Calculated properties

formula & space group & case & experimental value & functional & remark & result \\
\hline
monoclinic Ir$_4$NiCu$_3$ & P2, No. 3 & - & - & MACE-MPA-0 (machine-learned potential) & - & elastic Debye temperature 336.8 K \\
trigonal Pd$_2$Cu$_2$InSnBi$_2$ & P3m1, No. 156 & m/n superlattice, m = 1, n = 1 & - & optB88-vdW & - & density of states within about 0.4 eV of the Fermi level 0.414 states/eV per atom \\
monoclinic NaAgIn$_2$Se$_4$ & Pc, No. 7 & m/n superlattice, m = 2, n = 2 & - & PBEsol & - & hole mass (harmonic mean over directions) 0.178 m_e \\
Sn4SSeTe2 & Pm & - & - & rev-vdW-DF2 & - & volume 29.3 Å³ per atom \\
WSTe & - & nanosheet, bilayer, parallel stacking, S over W & - & PBE+D3(BJ) & - & computed band gap 0.20 eV \\
trigonal CoNiP$_2$ & P-3m1, No. 164 & - & - & SevenNet-0 (machine-learned potential) & - & elastic constant C44 45.58 GPa; highest zone-centre vibration of the computed cell 388.9 cm⁻¹; Poisson's ratio (Hill average) 0.416; longitudinal speed of sound in a polycrystal 6.482 km/s; transverse speed of sound in a polycrystal 2.453 km/s; elastic Debye temperature 362.3 K \\
Zn4TeSSe2 & P3m1 & 1 + 1 superlattice & - & PET-MAD-S 1.6 (machine-learned potential) & - & formation energy -0.80 eV per atom \\
indium monosulfide & - & nanosheet & - & HSE06 & - & computed band gap 2.76 eV \\
half-Heusler titanium nickel tin & - & - & volume = 17.47 Å³/atom (diffraction) & PET-OMat-S (machine-learned potential) & - & volume 17.5 Å³ per atom \\
trigonal lanthanum yttrium oxide & P3m1, No. 156 & m/n superlattice, m = 3, n = 3 & - & HSE06@PBE & - & computed band gap 5.88 eV \\
tetragonal CsRbSn$_2$Br$_6$ & P4/mmm, No. 123 & m/n superlattice, m = 2, n = 2 & - & LDA & - & volume 37.2 Å³ per atom \\
In2Te3 & - & sheet, two layers, parallel, Te over In & - & PBE+D3(BJ) & - & work function 5.27 eV \\
MoSeTe & - & sheet & - & PBE+SOC & doubtful & ionization potential 5.36 eV \\
tetragonal HfZrSiGeO$_8$ & I-4, No. 82 & m/n superlattice, m = 1, n = 1 & - & PBE & doubtful & hole mass (harmonic mean over directions) 1.500 m_e \\
PbBi$_2$Te$_4$ & - & nanosheet & - & rev-vdW-DF2 & - & lattice constant a 4.439 Å; mean distance to the nearest neighbour 3.142 Å; height between the outermost atoms 11.42 Å \\
InGaSe2 & - & sheet, two layers, turned 180°, Se over Ga & - & PBE+D3 & doubtful: it includes the strain energy of another functional's geometry & binding energy of the two layers 0.269 J/m² \\
orthorhombic HfZr$_3$C$_2$N$_2$ & Cmmm, No. 65 & m/n superlattice, m = 1, n = 1 & - & r2SCAN & - & mean distance from C to its 6 nearest neighbours 2.316 Å \\
orthorhombic Pb$_2$Si$_2$CGe$_3$ & Pmm2, No. 25 & - & - & MACE-MPA-0 (machine-learned potential) & - & elastic Debye temperature 137.8 K \\
hexagonal ordered FeSe$_{0.5}$Te$_{0.5}$ & P-6m2, No. 187 & - & - & PBE & - & computed band gap 0.00 eV \\
monoclinic Au$_3$CuSb$_4$ & P2/m, No. 10 & - & - & PBE & - & computed band gap 0.00 eV \\
ZnMnS2 & P3m1 & - & - & PBE & - & net magnetic moment 1.25 μB per atom \\
MoTe2 & - & sheet, two layers, turned 180°, Te over Te & - & PBEsol & - & computed band gap 1.09 eV \\
Sb$_2$SeTe$_2$ & - & nanosheet, bilayer, parallel stacking, Se over Te & - & LDA & doubtful & ionization potential 4.47 eV \\
tungsten disulfide & - & nanosheet & - & LDA & - & electron affinity 3.95 eV \\